Calculated properties

With PBEsol, we obtain for InGaZnO4 (IGZO) in R3m (-0.5% uniaxial strain along [11-20]) a lattice parameter a of 3.319 Å, a unit-cell parameter c of 25.84 Å, a ρ_calc of 6.369 g cm⁻³, a mean nearest-neighbour (NN) spacing of 1.984 Å, a shortest Zn–X distance (X in the first shell) of 1.971 Å and a d_max from Zn to its first coordination shell of 1.995 Å. Experiment gives InGaZnO4 (amorphous) a density of 5.9 g/cm³ (film, X-ray reflectivity). With PBE, we obtain for Co5Pd3Si8 in Cm (+3% uniaxial strain along [100]) a lattice parameter a of 12.29 Å, a b lattice parameter of 6.427 Å, a unit-cell parameter c of 5.308 Å, a ρ_calc of 6.644 g cm⁻³, a mean nearest-neighbour (NN) spacing of 2.314 Å and a shortest Si–X distance (X in the first shell) of 2.252 Å. Calculations on CaMo6S8 in R-3 (+0.8% uniaxial strain along [0001]) with PBEsol yield a lattice parameter a of 9.024 Å, a unit-cell parameter c of 11.38 Å, a ρ_calc of 5.414 g cm⁻³, a mean nearest-neighbour (NN) spacing of 2.425 Å, a shortest Mo–X distance (X in the first shell) of 2.386 Å and a d_max from Mo to its first coordination shell of 2.753 Å. Experimentally, unstrained CaMo6S8 (rhombohedral, R-3) has a = 9.19, c = 11.29 Å (hexagonal axes). With PBE+D3(BJ), we obtain for VSSe in P-6m2 (+1% biaxial strain in the (0001) plane) a lattice parameter a of 3.248 Å, a unit-cell parameter c of 11.85 Å, a ρ_calc of 4.971 g cm⁻³, a mean nearest-neighbour (NN) spacing of 2.421 Å, a shortest S–X distance (X in the first shell) of 2.372 Å and a d_max from S to its first coordination shell of 2.372 Å. Calculations on VTi2WO8 in Pmmm (-1.5% uniaxial strain along [100]) with PBE yield a lattice parameter a of 2.880 Å, a b lattice parameter of 6.626 Å, a unit-cell parameter c of 6.761 Å, a ρ_calc of 5.901 g cm⁻³, a mean nearest-neighbour (NN) spacing of 1.963 Å and a shortest O–X distance (X in the first shell) of 1.943 Å. With r2SCAN, we obtain for Ge3SiO8 in C2/m a lattice parameter a of 8.696 Å, a b lattice parameter of 5.657 Å, a unit-cell parameter c of 4.362 Å, a ρ_calc of 5.788 g cm⁻³, a mean nearest-neighbour (NN) spacing of 1.823 Å and a β angle of the conventional unit cell of 90.18 deg. With PBEsol, we obtain for MnCoSb4 in P2/m a lattice parameter a of 5.682 Å, a b lattice parameter of 3.299 Å, a unit-cell parameter c of 6.469 Å, a ρ_calc of 8.230 g cm⁻³, a mean nearest-neighbour (NN) spacing of 2.534 Å and a β angle of the conventional unit cell of 90.03 deg. Calculations on MoV2TaSi4 in Pmmm (at 4 GPa) with PBEsol yield a lattice parameter a of 3.280 Å, a b lattice parameter of 4.339 Å, a unit-cell parameter c of 7.562 Å, a ρ_calc of 7.578 g cm⁻³, a mean nearest-neighbour (NN) spacing of 2.492 Å and an avg. NN distance at the Mo site (12 neighbors) of 2.686 Å. With PBE, we obtain for ordered HgSe0.4Te0.6 in R3m a lattice parameter a of 4.599 Å, a unit-cell parameter c of 56.23 Å, a ρ_calc of 7.468 g cm⁻³, a mean nearest-neighbour (NN) spacing of 2.776 Å, a shortest Te–X distance (X in the first shell) of 2.848 Å and a d_max from Te to its first coordination shell of 2.882 Å. Calculations on PtTiP2F2 in P3m1 (at 1.5 GPa) with rev-vdW-DF2 yield a lattice parameter a of 3.282 Å, a unit-cell parameter c of 10.38 Å, a ρ_calc of 5.882 g cm⁻³, a mean nearest-neighbour (NN) spacing of 2.284 Å and an avg. NN distance at the Ti site (6 neighbors) of 2.293 Å. Calculations on W5GeSi2 in Ima2 (+1.2% biaxial strain in the (100) plane) with PBEsol yield a lattice parameter a of 4.902 Å, a b lattice parameter of 9.775 Å, a unit-cell parameter c of 9.787 Å, a ρ_calc of 14.84 g cm⁻³, a mean nearest-neighbour (NN) spacing of 2.530 Å and a shortest W–X distance (X in the first shell) of 2.451 Å. Calculations on α-lithium iodate (+1% biaxial strain in the (0001) plane) with PBE yield a lattice parameter a of 5.578 Å, a unit-cell parameter c of 5.276 Å, a ρ_calc of 4.249 g cm⁻³, a mean nearest-neighbour (NN) spacing of 1.887 Å, a shortest I–X distance (X in the first shell) of 1.835 Å and a d_max from I to its first coordination shell of 1.835 Å. When unstrained LiIO3 (point group 6, P63) is measured, the density is 4.5 g/cm³. When unstrained LiIO3 (α, P63) is measured, a = 5.481, c = 5.171 Å (single crystal). Calculations on TaErO2S2 in R-3m with PBEsol yield a lattice parameter a of 4.410 Å, a unit-cell parameter c of 16.05 Å, a ρ_calc of 8.187 g cm⁻³ and a mean nearest-neighbour (NN) spacing of 2.263 Å. With PBEsol, we obtain for InAlYN3 in P3m1 a lattice parameter a of 3.232 Å, a unit-cell parameter c of 7.784 Å, a ρ_calc of 6.431 g cm⁻³ and a mean nearest-neighbour (NN) spacing of 2.235 Å. With PBE+D3(BJ), we obtain for AlBN2 in P-6m2 a lattice parameter a of 2.876 Å, a ρ_calc of 2.255 g cm⁻³ and a mean nearest-neighbour (NN) spacing of 1.660 Å. Calculations on AlInO3 in R3 (+2.25% biaxial strain in the (0001) plane) with PBEsol yield a lattice parameter a of 5.372 Å, a unit-cell parameter c of 13.46 Å, a ρ_calc of 5.622 g cm⁻³, a mean nearest-neighbour (NN) spacing of 1.982 Å, a shortest O–X distance (X in the first shell) of 1.938 Å and a d_max from O to its first coordination shell of 2.204 Å. With PBE, we obtain for Nb4V2As5 in Ibam a lattice parameter a of 7.709 Å, a b lattice parameter of 18.15 Å and a unit-cell parameter c of 5.100 Å. With PBEsol, we obtain for SnPb3STe3 in P4/mmm (+0.5% biaxial strain in the (001) plane) a lattice parameter a of 4.464 Å, a unit-cell parameter c of 12.55 Å, a ρ_calc of 7.670 g cm⁻³, a mean nearest-neighbour (NN) spacing of 3.059 Å, a shortest Pb–X distance (X in the first shell) of 2.948 Å and a d_max from Pb to its first coordination shell of 3.327 Å. With r2SCAN, we obtain for ordered Mg0.25Cd0.25Zn0.5Te in Cm (+0.75% biaxial strain in the (001) plane) a lattice parameter a of 14.88 Å, a b lattice parameter of 4.477 Å, a unit-cell parameter c of 7.720 Å, a ρ_calc of 5.104 g cm⁻³, a mean nearest-neighbour (NN) spacing of 2.699 Å and a shortest Zn–X distance (X in the first shell) of 2.650 Å. Calculations on Cu6SeS5 in P3m1 with PBEsol yield a lattice parameter a of 3.764 Å, a unit-cell parameter c of 16.41 Å, a ρ_calc of 5.119 g cm⁻³, a mean nearest-neighbour (NN) spacing of 2.211 Å, a shortest S–X distance (X in the first shell) of 2.101 Å and a d_max from S to its first coordination shell of 2.319 Å. Calculations on RuRhCo8 in P3m1 (+1% uniaxial strain along [11-20]) with PBE yield a lattice parameter a of 2.570 Å, a unit-cell parameter c of 20.23 Å, a ρ_calc of 9.626 g cm⁻³, a mean nearest-neighbour (NN) spacing of 2.489 Å, a shortest Rh–X distance (X in the first shell) of 2.570 Å and a d_max from Rh to its first coordination shell of 2.609 Å. With r2SCAN, we obtain for ordered ZnIn0.5Al1.5O4 in R-3m a lattice parameter a of 5.787 Å, a unit-cell parameter c of 14.83 Å, a ρ_calc of 5.264 g cm⁻³ and a mean nearest-neighbour (NN) spacing of 1.943 Å. Calculations on Sc2FeIr5B2 in P4/mbm with PBE yield a lattice parameter a of 9.369 Å and a unit-cell parameter c of 3.076 Å. When it is measured, a = 9.373 Å (X-ray diffraction). With PBEsol, we obtain for NdOBr in P4/nmm (remark: not the ground state) a lattice parameter a of 3.976 Å, a unit-cell parameter c of 7.415 Å, a ρ_calc of 6.804 g cm⁻³ and a mean nearest-neighbour (NN) spacing of 2.594 Å. Measurements on it find a = 4.024 Å (powder X-ray diffraction).